## Pt5InP (P4/mmm)
PBEsol results
atomic volume: 15.5 Å³/atom

## monteponite (CdO), under 2 GPa
PET-OMAD-S (machine-learned potential) results
atomic volume: 12.8 Å³/atom
experiment: CdO (Fm-3m) at ambient pressure: volume 12.95 Å³/atom (diffraction)

## AlBNAs (R3m), +1.6% biaxial strain in the (10-10) plane
PET-OMAD-S (machine-learned potential) results
atomic volume: 12.7 Å³/atom

## TiSiC2 (No. 115), -3% equibiaxial strain in (110)
PBE results
atomic volume: 11.5 Å³/atom

## inverse perovskite Sr3NSb, +1.6% equibiaxial strain in (111)
PET-OMAD-S+D3(BJ) (machine-learned potential) results
atomic volume: 26.4 Å³/atom

## B1 YS, uniaxial [110] strain of +2%
PET-OMat-S (machine-learned potential) results
atomic volume: 21.2 Å³/atom
experiment: unstrained YS (Fm-3m): volume 20.65 Å³/atom (diffraction)

## L10 AgPd
PBE results
atomic volume: 16.5 Å³/atom

## WC-type MoC, uniaxial [11-20] strain of -1.5%
PET-OMat-S (machine-learned potential) results
atomic volume: 10.3 Å³/atom

## TaAl2 (No. 139)
CHGNet 0.3.0 (machine-learned potential) results
atomic volume: 16.7 Å³/atom

## GaAl3As4 (No. 215)
LDA results
atomic volume: 22.4 Å³/atom

## TiAl2Ru3 (No. 123)
PBEsol results
atomic volume: 13.5 Å³/atom

## InAl3As4 (P-43m)
PET-MAD-S 1.6 (machine-learned potential) results
atomic volume: 24.2 Å³/atom

## TaRhCoAl (No. 99)
MACE-MPA-0 (machine-learned potential) results
atomic volume: 13.9 Å³/atom

## α-Mg
PBEsol results
atomic volume: 22.5 Å³/atom
experiment: volume 23.24 Å³/atom (diffraction)

## B2 RuAl (Pm-3m)
PW91 results
atomic volume: 13.7 Å³/atom
experiment: volume 13.39 Å³/atom (diffraction)

## TiCu2Al (No. 99)
EAM (force field) results
remark: doubtful: it relaxed to a cell whose proportions differ from the given one's by over 8%
atomic volume: 14.7 Å³/atom
experiment: TiCu2Al (Fm-3m): volume 13.66 Å³/atom (diffraction)

## YGa2 (No. 191)
PET-MAD-S 1.6 (machine-learned potential) results
atomic volume: 20.7 Å³/atom
experiment: volume 21.05 Å³/atom (diffraction)

## RuCu2Al (No. 216)
MACE-MPA-0 (machine-learned potential) results
atomic volume: 12.8 Å³/atom

## wurtzite ZnS (No. 186), +1.5% equibiaxial strain in (0001)
Stillinger-Weber (force field) results
atomic volume: 20.0 Å³/atom
experiment: unstrained ZnS (P63mc): volume 19.81 Å³/atom (diffraction)

## Heusler YCu2In (No. 225)
PET-OMAD-S (machine-learned potential) results
atomic volume: 17.5 Å³/atom
experiment: volume 17.98 Å³/atom (diffraction)

## L12 LaPd3 (No. 221), -1.2% equibiaxial strain in (001)
r2SCAN results
atomic volume: 18.3 Å³/atom
experiment: unstrained LaPd3 (Pm-3m): volume 18.89 Å³/atom (diffraction)

## layered α-LiAlO2
PET-MAD-S 1.6+D3(BJ) (machine-learned potential) results
atomic volume: 7.8 Å³/atom
experiment: LiAlO2 (P41212): volume 10.43 Å³/atom (345 K, diffraction)

## fluorite-type CoSi2 (Fm-3m), -1% uniaxial strain along [001]
GFN1-xTB (tight binding) results
atomic volume: 13.7 Å³/atom
experiment: unstrained CoSi2 (Fm-3m): volume 12.87 Å³/atom (diffraction)

## Al (Fm-3m), at 10 GPa
PET-OMAD-S (machine-learned potential) results
atomic volume: 14.7 Å³/atom
experiment: Al (Fm-3m) at ambient pressure: volume 16.60 Å³/atom (diffraction)